Crystal; Space group; Theory; Remark; net magnetic moment μ [μB per atom]; expt.
tetragonal Mn2B; I4/mcm; r2SCAN meta-GGA; -; 0.02; -
HfNbB2; P4/mmm; r2SCAN meta-GGA; -; 0.00; -
GdScO3; Pnma; DFT (PBE); -; 0.00; -
Mn2CoIn; Imm2; r2SCAN meta-GGA; -; 0.00; Mn2CoIn (F-43m): saturation moment per atom 0.475 μB (polycrystal, 5 K, SQUID)
ScCoH6; R-3m; r2SCAN meta-GGA; -; 0.00; -
CuAu7; Im-3m; r2SCAN meta-GGA; -; 0.00; -
Cs3Co2O5; Pm; r2SCAN+U; the magnetic order is undecided; 0.10; -
NaPd2O3; R-3m; HSE06+D3; -; 0.00; -